First-principles data

Task: estimate the DFT-HSE06 result for BeZn₂Se₂Te [P3m1].
Answer: calculated VBM–CBM gap 1.69 eV

Q: What does TM give for Sn₆H₁₆O₄P₂ [P1̄] ((100) plane strained biaxially by +1.5%)?
A: The calculated minimum direct band gap is 2.758 eV.

Q: What does rVV10 give for C₂₈H₁₆S₂ [P2₁/c] (at 6 GPa) (remark: without LO-TO splitting)?
A: The highest phonon wavenumber at q = 0 (without LO–TO splitting) is 3255 cm^-1.

Q: What does PBEsol+U give for CaMnO3 [Cmcm]?
A: The largest local magnetic moment (spin contribution) is 2.746 μB.
In experiments on CaMnO3 (Pnma), the ordered moment is 2.6 μB (for Mn).

Task: estimate the EAM (force field) result for Fe₈PtNi [P3m1].
Answer: second-order elastic constant C44 34.76 GPa, Poisson's ratio νH in the Hill approximation 0.374, longitudinal wave speed cL in a polycrystal 4.102 km s⁻¹, shear sound speed (polycrystalline) 1.839 km s⁻¹ and Debye temperature from elastic wave velocities 270.0 K

Task: estimate the PET-OMat-S (machine-learned potential) result for Pb₃CdS₄ [Pmm2].
Answer: formation energy from the elements -0.52 eV per atom

Task: estimate the DFT (LDA) result for LaTiAl₂O₆ [P3̄m1].
Answer: net spin moment 0.10 μ_B/atom

Q: What does DFT-PBEsol give for Nb₃MoRu₂ [P4/mmm]?
A: The formation energy from the elements is -0.21 eV per atom.

Q: What does DFT-HSE06 give for Ba₃SrIr₂O₉ [P3̄m1]?
A: The largest local magnetic moment (spin contribution) is 1.182 μB.

Q: What does r2SCAN+D3(BJ) give for C₁₀H₁₀Cl₂HgN₆O₂ [P1̄] (at 3 GPa) (remark: without LO-TO splitting)?
A: The highest phonon wavenumber at q = 0 (without LO–TO splitting) is 3539 cm^-1.

Q: What does DFT-r2SCAN give for L12 Pt3Sn [Pm-3m]?
A: The volume per atom is 16.3 Å^3/atom.
In the lab, it shows a volume of 16.00 Å³/atom (diffraction).

Q: What does SevenNet-l3i5 (machine-learned potential) give for Cu2ZnSnS4 [Aem2]?
A: The volume per atom is 20.7 Å^3/atom.
Measurements on Cu2ZnSnS4 (I-4) find a volume of 20.02 Å³/atom (293 K, diffraction).

Q: What does rSCAN give for MgGa₂SiO₆ [R3]?
A: The harmonic average of the effective mass of holes over crystal directions is 1.804 m_e.

Task: estimate the DFT (LDA) result for FeRh₄Zn₂Sn [P4/mmm].
Answer: M_orb for the most magnetic atomic species 0.073 μB, Poisson's ratio νH in the Hill approximation 0.322, longitudinal wave speed cL in a polycrystal 5.597 km s⁻¹, shear sound speed (polycrystalline) 2.870 km s⁻¹ and Debye temperature from elastic wave velocities 402.0 K

Task: estimate the HSE06+D3(BJ) result for GeGaPSe [P3m1].
Answer: volume per atom 22.0 Å^3/atom

Task: estimate the r2SCAN+D4 result for C₁₀H₆O₆ [C2/c].
Answer: volume per atom 9.8 Å^3/atom
Measurements on it find a volume of 10.47 Å³/atom (296 K, diffraction).